DFT results

In experiments on Ge (Fd-3m), the volume is 22.64 Å³/atom (298 K, diffraction). At the GGA-PBEsol level, 4H-germanium shows a V/N of 23.0 Å^3/atom. According to GGA-PBEsol, HfVN₂ (P6̄m2) has a V/N of 11.8 Å^3/atom. At the GGA-PBEsol level, Cs₂CdPbBr₆ (P4/mmm) shows a V/N of 36.6 Å^3/atom. In the lab, ScAlO3 (Pnma) shows a volume of 9.30 Å³/atom (293 K, diffraction). At the GGA-PBE level, scandium aluminate (C2/m) shows a V/N of 10.7 Å^3/atom. According to revPBE+D3(BJ), HgZnTe₂ (P4̄m2) has a V/N of 31.2 Å^3/atom. According to MACE-MPA-0+D3(BJ) (machine-learned potential), InGaN₂ (Pmn2₁) has a V/N of 13.4 Å^3/atom. According to PET-OMat-S (machine-learned potential), YInScAlN₄ (Cm) has a V/N of 14.8 Å^3/atom. According to SCAN, HfGeSn₄N₈ (Pm) has a V/N of 15.9 Å^3/atom. According to GGA-PBEsol, sodium bismuth sulfide (Fdd2) has a V/N of 22.9 Å^3/atom. At the PBE+D3(BJ) level, Ga2PSb (P-4m2) shows a V/N of 24.4 Å^3/atom. When Ta2O5 (Pmmm) is measured, the volume is 12.73 Å³/atom (diffraction). At the PET-OMAD-S (machine-learned potential) level, tantalum pentoxide (Cmmm) shows a V/N of 13.8 Å^3/atom. According to GGA-PBEsol, CdCoTe₂ (R3m) (remark: not the ground state) has a V/N of 28.0 Å^3/atom. According to GGA-PBE, Li₅CdAg₆Sn₄ (Fmm2) has a V/N of 18.9 Å^3/atom. According to GGA-PBE, CaPbTi2O5S (Amm2) has a V/N of 15.1 Å^3/atom. At the GGA-PBEsol level, TiSn₃O₈ (P3m1) shows a V/N of 27.6 Å^3/atom. According to EAM (force field), CuAl₆ (C2/m) has a V/N of 14.7 Å^3/atom. According to rev-vdW-DF2, TiSnSe4 (C2/m) has a V/N of 24.7 Å^3/atom. According to r2SCAN meta-GGA, SnSi3 (Fmm2) has a V/N of 24.7 Å^3/atom. At the r2SCAN meta-GGA level, InGaAlSb₂As (Pm) shows a V/N of 28.8 Å^3/atom. According to GGA-PBEsol, CuAlW2O8 (C2/c) has a V/N of 10.4 Å^3/atom. According to GGA-PBEsol, La₂CeIr₉ (R3m) has a V/N of 17.9 Å^3/atom. According to LAK, In₄P₃Sb (P4̄3m) has a V/N of 29.2 Å^3/atom. According to GGA-PBEsol, HfZrTi6Si8 (Cmmm) has a V/N of 14.9 Å^3/atom. According to MACE-MPA-0 (machine-learned potential), WVO4 (Cmmm) (remark: doubtful: it relaxed to a cell whose proportions differ from the given one's by over 8%) has a V/N of 11.5 Å^3/atom. According to r2SCAN meta-GGA, thallium bismuth telluride (R3̄m) has a V/N of 35.7 Å^3/atom. At the GGA-PBE level, Ba₄AlFeNb₂O₁₂ (Amm2) shows a V/N of 13.5 Å^3/atom. At the GGA-PBEsol level, Hg₂Mg₅ZnS₄Te₄ (P1) shows a V/N of 27.4 Å^3/atom. According to DFT-LDA, Li2AlGaC2 (P-4m2) has a V/N of 9.5 Å^3/atom. At the GGA-PBE level, FeB-type TiSi (Pnma) shows a V/N of 14.9 Å^3/atom. According to GGA-PBEsol, HfZr2VN4 (Cmmm) has a V/N of 11.0 Å^3/atom. At the SevenNet-0 (machine-learned potential) level, Cs₂Ni₂PdSe₄ (C2/m) shows a V/N of 28.5 Å^3/atom. At the GGA-PBE level, SrAg4Au (P-6m2) shows a V/N of 22.2 Å^3/atom.